Simulation summary

Task: estimate the r²SCAN+rVV10 result for PdPbBr6 (R-3).
Answer: mean atomic volume 30.2 Å3/atom

Q: What does r²SCAN give for NaBSe2 (Pmna)?
A: The K_0 is 16 GPa.

Q: What does r²SCAN give for NiNa2Se2 (C2/m)?
A: The volumetric mass density is 3.89 g/cm3, the formation energy ΔE_cp relative to the most competing phases is 30 meV per atom and the E_coh per atom is 3.24 eV atom⁻¹.

Task: estimate the r²SCAN result for NiLi2H6 (P-3m1).
Answer: volumetric mass density 1.59 g/cm3, formation energy ΔE_cp relative to the most competing phases 52 meV per atom and E_coh per atom 2.64 eV atom⁻¹

Q: What does r²SCAN give for Zn6Cu11La2 (R-3m)?
A: The mean atomic volume is 14.8 Å3/atom.

Task: estimate the r²SCAN result for Heusler Ru2MnGa (Fm-3m).
Answer: modulus of rigidity 132 GPa and E 332 GPa

Q: What does r²SCAN+U give for CoAg3F6 (P2_1/c)?
A: The mean atomic volume is 13.7 Å3/atom.

Task: estimate the r²SCAN result for GaFeF6 (P2_1/c).
Answer: mean atomic volume 12.1 Å3/atom

Q: What does r²SCAN+rVV10 give for Ti2CCl2 (P-3m1)?
A: The volumetric mass density is 3.85 g/cm3, the formation energy ΔE_cp relative to the most competing phases is -108 meV per atom, the E_coh per atom is 5.70 eV atom⁻¹ and the density of states at the Fermi level is 0.31 per eV per atom.

Task: estimate the r²SCAN result for hollandite-type Cr4RbO8.
Answer: mean atomic volume 10.9 Å3/atom
In the lab, Cr4RbO8 (C2/m) shows a volume of 11.02 Å³/atom (diffraction).

Task: estimate the diffusion Monte Carlo on cohesion (with LDA's fixed nodes, against r²SCAN) result for Be2MgP2 (P-3m1).
Answer: DMC correction to E_coh -0.26 eV atom⁻¹

Task: estimate the r²SCAN result for K2LiScSb2 (C222).
Answer: ΔE_f -0.87 eV atom⁻¹

Q: What does r²SCAN give for PtThC6 (P-3m1)?
A: The net magnetization is 0.00 μ_B/atom.

Task: estimate the r²SCAN+U result for Ti2CoSr2O7 (C2/c).
Answer: ΔE_f -2.93 eV atom⁻¹

Q: What does r²SCAN+rVV10 give for AuI2Br (C2/m)?
A: The mean atomic volume is 37.9 Å3/atom.

Task: estimate the GGA-PBE result for La2CoGe3 (P6/mmm).
Answer: net magnetization 0.00 μ_B/atom

Task: estimate the r²SCAN result for SrCuP (P63/mmc).
Answer: net magnetization 0.00 μ_B/atom

Q: What does r²SCAN give for Al2DyGe2 (P-3m1) (remark: 4f levels left out)?
A: The calculated energy band gap is 0.00 eV.

Task: estimate the GGA-PBE result for Mn2SeS (R-3m).
Answer: largest site-resolved magnetic moment 4.07 Bohr magnetons, μ_0M_s 0.00 T and FM stabilisation energy against the most favourable competing order -135 meV per magnetic atom

Q: What does r²SCAN+U give for Ti3Mn3O8 (C2/m)?
A: The calculated energy band gap is 0.80 eV.

Task: estimate the PBE0 result for rubidium aluminum tungstate (P-1).
Answer: mean atomic volume 14.8 Å3/atom

Task: estimate the r²SCAN result for Co2Hf2SbAs (I-42d).
Answer: mean atomic volume 17.2 Å3/atom

Task: estimate the r²SCAN result for SnSr2BaSe4 (P4/mmm).
Answer: mean atomic volume 31.7 Å3/atom

Task: estimate the r²SCAN result for TiMn3Co2O8 (C2/m).
Answer: volumetric mass density 5.04 g/cm3, formation energy ΔE_cp relative to the most competing phases 43 meV per atom, E_coh per atom 5.39 eV atom⁻¹ and density of states at the Fermi level 0.15 per eV per atom